* alpha-quartz GeO2 in P3121, +0.75% uniaxial strain parallel to [1-100]: GGA-PBEsol mean atomic volume 13.7 Å³ per atom [experimental value: unstrained GeO2 (P3221): volume 13.53 Å³/atom (diffraction)]
* NbCoSe2 in P-4m2, +1.2% biaxial strain in the (001) plane: r2SCAN+rVV10 magnetic moment 0.15 μB/atom
* TaCoSi in Cmcm: PET-OMat-S (machine-learned potential) lowest zone-centre optic mode frequency (negative when imaginary) 111.5 1/cm
* B19 WIr, +2.4% uniaxial strain parallel to [001]: GGA-PBEsol average DOS within approximately ±0.2 eV of the Fermi level 0.666 states/eV per atom, strain energy 13.30 meV atom⁻¹, uniaxial stress σ (positive in tension) 11.80 GPa
* AgCuBrI in P3m1: RPA@r2SCAN formation energy per atom -0.47 eV atom⁻¹
* PtN2 in Pa-3, +1.5% uniaxial strain along [001], other dimensions held: LAK (remark: doubtful) harmonic mean of the directional hole effective masses 0.261 m_e
* Ti4Pd2Si3Ge in Amm2: GGA-PBEsol average DOS within approximately ±0.2 eV of the Fermi level 0.545 states/eV per atom
* Ba2PbS3 in P-3m1, P3m1 configuration, 33% heteroatomic pairs: DFT-LDA (remark: doubtful: it includes the strain energy of another functional's geometry) energy per atom referenced to the P-3m1-ordered phase with 33% unlike pairs -0.056 meV atom⁻¹
* AgCu3S2 in R-3m: r²SCAN average DOS within approximately ±0.2 eV of the Fermi level 0.068 states/eV per atom
* Na2InAlTe4 in I-4: HSE calculated minimum direct energy gap 2.556 eV, harmonic mean of the directional hole effective masses 0.505 m_e
* PbZnTe2 in R3m, biaxial ε∥ = -2%, (0001) plane: DFT-LDA (remark: doubtful) me* 0.27 m_e
* Ca2MnO3 in Immm: r²SCAN distance from oxygen to the furthest atom in its first coordination sphere 2.409 angstrom
* CrVMoN3 in P3m1, lattice fixed to that of CrVZrN3: GGA-PBEsol (remark: doubtful) magnetic moment 0.19 μB/atom
* NbNO2F6 in C2/m: rev-vdW-DF2 mean atomic volume 13.8 Å³ per atom
* RhFe3 in Pmmn: DFT-LDA magnetic moment 0.00 μB/atom [experimental value: Fe0.75Rh0.25 (alloy): saturation moment per atom 2.39 μB (0 K)]
* δ-GaSe in P63mc, -1.2% uniaxial strain parallel to [1-100]: HSE06+D3 mean atomic volume 24.9 Å³ per atom [experimental value: unstrained GaSe (P63mc): volume 24.41 Å³/atom (diffraction)]